Simulation summary

## IrIn₂ (Fddd)
r2SCAN results
remark: has imaginary modes; without LO-TO splitting
top optical phonon: 213 cm⁻¹

## LiH₄IO₆·H₂O (P1̄)
r2SCAN+rVV10 results
remark: without LO-TO splitting
top optical phonon: 3688 cm⁻¹

## SrY₂PtO₅ (P4/mbm)
r2SCAN results
remark: has imaginary modes; without LO-TO splitting
top optical phonon: 770 cm⁻¹

## CsCl-type CaPd (Pm3̄m)
r2SCAN results
remark: without LO-TO splitting
top optical phonon: 156 cm⁻¹

## divanadium pentoxide (C2/m)
r2SCAN+rVV10 results
remark: without LO-TO splitting
top optical phonon: 1035 cm⁻¹
measured: V2O5 (Pmmn): highest zone-centre phonon 992 cm⁻¹ (Raman spectroscopy)

## Bi3Zn2Ta3O14 (R-3m)
r2SCAN results
remark: has imaginary modes; without LO-TO splitting
top optical phonon: 891 cm⁻¹

## CaZr₂TeO₈ (Cmmm)
r2SCAN results
remark: without LO-TO splitting
top optical phonon: 793 cm⁻¹

## Mg₂Co₃O₈ (P6₃mc)
r2SCAN+U results
remark: without LO-TO splitting
top optical phonon: 754 cm⁻¹

## TiNbO4 (I41md)
PBEsol+U results
remark: without LO-TO splitting
top optical phonon: 809 cm⁻¹

## Al2SbAs (I-42d)
r2SCAN+rVV10 results
remark: without LO-TO splitting
top optical phonon: 369 cm⁻¹

## potassium closo-hexaborate (Fm3̄m)
r2SCAN results
remark: without LO-TO splitting
top optical phonon: 2581 cm⁻¹

## Cu2O (Fd-3m)
r2SCAN results
remark: without LO-TO splitting
top optical phonon: 691 cm⁻¹
measured: Cu2O (cuprite, Pn-3m): highest zone-centre phonon 605 cm⁻¹ (single crystal, infrared reflectance with Kramers-Kronig transformation)